Ba3In2(PO4)4 [P21/c, No. 14]
functional: r2SCAN
shear modulus of elasticity: 34.8 GPa
E: 86.9 GPa
Poisson coefficient: 0.25
ρ_calc: 4.79 g/cm³
incompressibility K: 51.9 GPa
A^U: 1.9

CoRh2GeO6 [R3]
functional: r²SCAN+U
shear modulus of elasticity: 98.7 GPa
E: 259 GPa
Poisson coefficient: 0.31
ρ_calc: 7.04 g/cm³
incompressibility K: 226 GPa
A^U: 0.18

KSi2N3 [Cmc21, No. 36]
functional: r2SCAN
shear modulus of elasticity: 134 GPa
E: 328 GPa
Poisson coefficient: 0.23
ρ_calc: 3.40 g/cm³
incompressibility K: 199 GPa
A^U: 0.39

CaLaNi4Sn2 [P-6m2]
functional: r2SCAN
shear modulus of elasticity: 34.0 GPa
E: 88.4 GPa
Poisson coefficient: 0.30
ρ_calc: 6.80 g/cm³
incompressibility K: 67.6 GPa
A^U: 1.1

VTe4O12 [P1, No. 1]
functional: r2SCAN
shear modulus of elasticity: 41.4 GPa
E: 101 GPa
Poisson coefficient: 0.21
ρ_calc: 5.43 g/cm³
incompressibility K: 56.8 GPa
A^U: 1.3

CoAuS2 [R-3m, No. 166]
functional: r2SCAN
shear modulus of elasticity: 48.9 GPa
E: 129 GPa
Poisson coefficient: 0.32
ρ_calc: 7.89 g/cm³
incompressibility K: 109 GPa
A^U: 1.9

VFe6Rh [P4/mmm, No. 123]
functional: r2SCAN
shear modulus of elasticity: 90.8 GPa
E: 233 GPa
Poisson coefficient: 0.28
ρ_calc: 8.21 g/cm³
incompressibility K: 179 GPa
A^U: 0.30

FrVBr3 [P63/mmc, No. 194]
functional: r²SCAN+U+rVV10
shear modulus of elasticity: 10.5 GPa
E: 26.6 GPa
Poisson coefficient: 0.27
ρ_calc: 5.36 g/cm³
incompressibility K: 19.3 GPa
A^U: 0.59

C8H16Au2N8Zn [C2/m, No. 12]
functional: r²SCAN+rVV10
shear modulus of elasticity: 5.0 GPa
E: 13.6 GPa
Poisson coefficient: 0.35
ρ_calc: 3.18 g/cm³
incompressibility K: 12.8 GPa
A^U: 9.8

Li3Nb4O12 [P1, No. 1]
functional: r2SCAN
shear modulus of elasticity: 59.3 GPa
E: 148 GPa
Poisson coefficient: 0.25
ρ_calc: 4.51 g/cm³
incompressibility K: 95.4 GPa
A^U: 0.27

LaZnAl [C2/m, No. 12]
functional: r2SCAN
shear modulus of elasticity: 40.0 GPa
E: 96.9 GPa
Poisson coefficient: 0.21
ρ_calc: 5.55 g/cm³
incompressibility K: 55.3 GPa
A^U: 0.61

Pb2MoO5 [C2/m]
functional: r2SCAN
shear modulus of elasticity: 16.1 GPa
E: 41.9 GPa
Poisson coefficient: 0.30
ρ_calc: 7.01 g/cm³
incompressibility K: 33.5 GPa
A^U: 2.2
expt.: density = 7.1 g/cm³ (single crystal)

PdPt2Ga2 [R-3m, No. 166]
functional: r2SCAN
shear modulus of elasticity: 52.6 GPa
E: 144 GPa
Poisson coefficient: 0.37
ρ_calc: 14.2 g/cm³
incompressibility K: 175 GPa
A^U: 2.0

Mo4FeB3 [I4/mcm, No. 140]
functional: r2SCAN
shear modulus of elasticity: 162 GPa
E: 411 GPa
Poisson coefficient: 0.27
ρ_calc: 8.80 g/cm³
incompressibility K: 297 GPa
A^U: 0.29

Ag7VF12 [R-3]
functional: r2SCAN
shear modulus of elasticity: 4.1 GPa
E: 11.9 GPa
Poisson coefficient: 0.45
ρ_calc: 5.71 g/cm³
incompressibility K: 39.4 GPa
A^U: 9.0

skutterudite LaRu4P12
functional: r2SCAN
shear modulus of elasticity: 111 GPa
E: 274 GPa
Poisson coefficient: 0.24
ρ_calc: 5.75 g/cm³
incompressibility K: 174 GPa
A^U: 0.00
expt.: bulk modulus = 172 GPa (powder, high-pressure synchrotron XRD)

AlHf4N2S [P-6m2, No. 187]
functional: r2SCAN
shear modulus of elasticity: 112 GPa
E: 277 GPa
Poisson coefficient: 0.24
ρ_calc: 11.1 g/cm³
incompressibility K: 177 GPa
A^U: 0.16

TiMn4Co10Ga5 [R-3m, No. 166]
functional: r2SCAN
shear modulus of elasticity: 96.0 GPa
E: 246 GPa
Poisson coefficient: 0.28
ρ_calc: 8.58 g/cm³
incompressibility K: 185 GPa
A^U: 1.5

Ce2Si2O7 [P21/c, No. 14]
functional: r²SCAN+U
shear modulus of elasticity: 35.7 GPa
E: 94.2 GPa
Poisson coefficient: 0.32
ρ_calc: 4.79 g/cm³
incompressibility K: 83.2 GPa
A^U: 1.6
expt.: density = 4.81 g/cm³ (type G (pseudo-orthorhombic, P21/n), powder, 293 K, pycnometer)

Ca2VPt3Si4 [P-4m2, No. 115]
functional: r2SCAN
shear modulus of elasticity: 47.3 GPa
E: 126 GPa
Poisson coefficient: 0.34
ρ_calc: 7.86 g/cm³
incompressibility K: 127 GPa
A^U: 0.23

Y2RuPt3Al4 [P-4m2, No. 115]
functional: r2SCAN
shear modulus of elasticity: 40.8 GPa
E: 111 GPa
Poisson coefficient: 0.37
ρ_calc: 8.89 g/cm³
incompressibility K: 138 GPa
A^U: 0.12

C13H11NSSe [P-1, No. 2]
functional: r²SCAN+rVV10
shear modulus of elasticity: 5.7 GPa
E: 14.9 GPa
Poisson coefficient: 0.30
ρ_calc: 1.72 g/cm³
incompressibility K: 11.5 GPa
A^U: 5.7

IrGeAs [P21/c, No. 14]
functional: r2SCAN
shear modulus of elasticity: 112 GPa
E: 275 GPa
Poisson coefficient: 0.23
ρ_calc: 11 g/cm³
incompressibility K: 165 GPa
A^U: 0.57

BaCa2Si3O9 [P-1]
functional: r2SCAN
shear modulus of elasticity: 44.2 GPa
E: 113 GPa
Poisson coefficient: 0.28
ρ_calc: 3.71 g/cm³
incompressibility K: 85.7 GPa
A^U: 0.39
expt.: density = 3.67 g/cm³ (walstromite, natural, specific gravity)